Simulation summary

Calculations on a (11-20)-oriented surface of layered NbLiO2 (5.8-Å-thick slab) with DFT (PBE) (remark: doubtful: it includes the strain energy of another functional's geometry) yield an E_surf of 2.30 J/m^2.
With optB88-vdW, we obtain for the (001) surface of Li9Bi2Sb [Immm] (14.0 Å film) (remark: doubtful: it includes the strain energy of another functional's geometry) an E_surf of 0.65 J/m^2.
With DFT (PBEsol), we obtain for the (100) surface of In3Ga2As4Sb [Imm2] (4.2 Å film) an ionization energy of 4.92 eV.
Calculations on a (100)-oriented surface of SnPb4S4Se [I4mm] (8.5-Å-thick slab) with HSEsol yield a calculated band gap E_g of 1.73 eV.
With DFT (PBEsol), we obtain for ordered Si0.5Ge0.5 [Cm] a lattice parameter a of 13.03 Å, a b-axis length of 3.931 Å and a cell length c of 5.554 Å.
Calculations on Cu at the Ni position in bunsenite (NiO) (with 25% copper) with WC (remark: not the ground state) yield a near-Fermi-level density of states (DOS, window half-width ≈ 0.4 eV) of 0.884 states/eV per atom, a spin polarization P close to the Fermi level of -13.91 %, a total magnetic moment per cell of 1.999 Bohr magnetons and a maximum spin magnetic moment on a single atom of 0.545 Bohr magnetons.
Calculations on a freestanding sheet of AlCuSe2 [Amm2] (2-layer) with rev-vdW-DF2 yield a cleavage energy of 0.34 J/m^2.
With EAM (force field), we obtain for a (001)-oriented surface of Pt (15.7-Å-thick slab) an E_surf of 1.65 J/m^2. As measured, Pt (Fm-3m) has a mean surface energy of 2.28 J/m² (at the melting point).
With DFT (PBEsol), we obtain for the (010) surface of ZnWO4 [P2/c] (11.4 Å film) an ionization energy of 7.16 eV.
Calculations on FeMoGe2 [P21] with DFT (PBE) yield a mean atomic volume of 14.5 Å³/atom.
Calculations on the (10-11) surface of GaAlO3 [R-3] (8.1 Å film) with PBE0@PBE yield a calculated direct band gap of 5.382 eV. In experiments on GaAlO3 (alloy, R-3c), the band gap is 6.45 eV (film, XPS energy-loss onset).
Calculations on a (11-20)-oriented surface of ZnMgSSe [P3m1] (10.1-Å-thick slab) with PBE0@PBE yield a calculated direct band gap of 4.147 eV.